Computed values

At the DFT-r2SCAN level, TiNbNi2 in Pm, #6 shows a maximum local magnetic moment of 0.57 μ_B, an abs(P(EF)) of 1 % and an energy of the lowest non-ferromagnetic order relative to the ferromagnetic state of -7 meV per magnetic atom.

As measured, Mn3As2 (C2/m) has an ordered moment of 4.48 μB (for Mn, give or take 0.13, the largest of four Mn sites, at 3 K, by neutron diffraction, on a powder) and a saturation moment per atom of 0.1938 μB (magnetometry). According to r2SCAN+rVV10, Mn3As2 in Ibam has a maximum local magnetic moment of 3.97 μ_B, a saturation magnetisation μ_0M_s of 0.00 T and an energy of the lowest non-ferromagnetic order relative to the ferromagnetic state of -433.6 meV per magnetic atom.

According to DFT-r2SCAN, CdFe2S4 in P-3m1 has a maximum local magnetic moment of 3.43 μ_B, a saturation magnetisation μ_0M_s of 0.00 T and an energy of the lowest non-ferromagnetic order relative to the ferromagnetic state of -362 meV per magnetic atom.

At the r2SCAN+rVV10 level, Cu4(SO4)Te in P1, #1 (remark: the magnetic order is undecided) shows a maximum local magnetic moment of 0.71 μ_B, a saturation magnetisation μ_0M_s of 0.05 T, an abs(P(EF)) of 0.00 % and an energy of the lowest non-ferromagnetic order relative to the ferromagnetic state of 0.0 meV per magnetic atom.